First-principles data

Formula, Space group, Case, Method, Remark, Result, experiment
AgCd₂GaSe₄, "Cm, No. 8", "neutral silver vacancy, periodic cell with 32 atoms", HSE06, "doubtful: the run may have ended in a false, metastable or unconverged electronic or spin state", theoretical maximum bandgap in the neighbourhood of the Fermi energy 0.805 eV; theoretical ε(lowest unoccupied) − ε(highest occupied) 0.000 eV, "undoped AgCd2GaSe4 (phase not stated): band gap 1.7 eV (293 K, approximate value)"
Ge₇S₂Te₅, "Cm, No. 8", "tellurium-site selenium (site 3 of 5), 1/15 substitution", r²SCAN, -, theoretical maximum bandgap in the neighbourhood of the Fermi energy 0.590 eV; theoretical ε(lowest unoccupied) − ε(highest occupied) 0.590 eV, -
ZnAl₂Se₄ (zinc aluminum selenide), "P-42m, No. 111", "neutral selenium interstitial, periodic cell with 56 atoms", HSE12, -, theoretical maximum bandgap in the neighbourhood of the Fermi energy 2.883 eV; theoretical ε(lowest unoccupied) − ε(highest occupied) 2.883 eV, "undoped ZnAl2Se4 (I-4): band gap 3.52 eV (13 K, optical energy gap)"
HfSnPt₂S₈, "P1, No. 1", -, HSE06+D3(BJ), -, theoretical maximum bandgap in the neighbourhood of the Fermi energy 1.604 eV; theoretical ε(lowest unoccupied) − ε(highest occupied) 1.604 eV, -
SrCu₂O₄, "I4₁/a, No. 88", "oxygen-site sulfur, 1/16 substitution", PBEsol, -, theoretical maximum bandgap in the neighbourhood of the Fermi energy 0.456 eV; theoretical ε(lowest unoccupied) − ε(highest occupied) 0.456 eV, -
NaCaClBr2, Cmcm, "Se substituting for Br, 1 in 12", HSE06+SOC, -, theoretical maximum bandgap in the neighbourhood of the Fermi energy 2.592 eV; theoretical ε(lowest unoccupied) − ε(highest occupied) 2.266 eV; total magnetic moment per cell 0.977 μB; maximum local spin moment 0.505 μB; maximum absolute local orbital moment 0.016 μB, -
open-framework silicon (Si24), -, -, GFN1-xTB (tight binding), -, theoretical maximum bandgap in the neighbourhood of the Fermi energy 0.473 eV; theoretical ε(lowest unoccupied) − ε(highest occupied) 0.473 eV, "band gap 1.3 eV (open-framework Si24, quasidirect)"
wurtzite-stannite copper cadmium germanium sulfide, "Pmn2₁, No. 31", "cadmium-site mercury, Hg doping level: 25%", HSE06, -, theoretical maximum bandgap in the neighbourhood of the Fermi energy 1.565 eV; theoretical ε(lowest unoccupied) − ε(highest occupied) 1.565 eV, "undoped Cu2CdGeS4 (orthorhombic wurtzite-like, Pmn21): band gap 2.05 eV (quoted from earlier experiment)"
Y₂Sc₃In₃N₈, "C2/m, No. 12", -, DD-r2SCANH+SOC, -, theoretical maximum bandgap in the neighbourhood of the Fermi energy 2.563 eV; theoretical ε(lowest unoccupied) − ε(highest occupied) 2.563 eV, -
ScGa₅N₆, "P3m1, No. 156", "nitrogen-site arsenic (site 2 of 6), 1/18 substitution", DD-RSH-CAM, -, theoretical maximum bandgap in the neighbourhood of the Fermi energy 2.463 eV; theoretical ε(lowest unoccupied) − ε(highest occupied) 2.463 eV, -
SrV₃O₇, "Pmmn, No. 59", "vanadium-site indium (10-fold site), 1/12 substitution", DD-r2SCANH, doubtful, theoretical maximum bandgap in the neighbourhood of the Fermi energy 2.279 eV; theoretical ε(lowest unoccupied) − ε(highest occupied) 2.279 eV, -
K₂HfPoO₆, "Fm-3m, No. 225", "hafnium-site zirconium, 1/4 substitution", DD-r2SCANH, doubtful, theoretical maximum bandgap in the neighbourhood of the Fermi energy 2.845 eV, -
GaAl5P3As3, Pm, "neutral Ga-on-As antisite (site 3 of 3), 24-atom cell", r²SCAN, -, theoretical maximum bandgap in the neighbourhood of the Fermi energy 0.461 eV; theoretical ε(lowest unoccupied) − ε(highest occupied) 0.000 eV, -
AgNCO, "R-3, No. 148", "silver-site iron, 1/6 substitution", PBEsol, doubtful: the cell isn't fully relaxed, theoretical maximum bandgap in the neighbourhood of the Fermi energy 0.370 eV; theoretical ε(lowest unoccupied) − ε(highest occupied) 0.370 eV, -
zircon-type yttrium orthovanadate, -, "yttrium-site tungsten, 1/6 substitution", PBEsol, -, theoretical maximum bandgap in the neighbourhood of the Fermi energy 2.479 eV; theoretical ε(lowest unoccupied) − ε(highest occupied) 0.000 eV, undoped YVO4 (I41/amd): band gap 3.8 eV
β-yttrium disilicate, -, -, B1WC, -, theoretical maximum bandgap in the neighbourhood of the Fermi energy 6.376 eV; theoretical ε(lowest unoccupied) − ε(highest occupied) 6.376 eV, -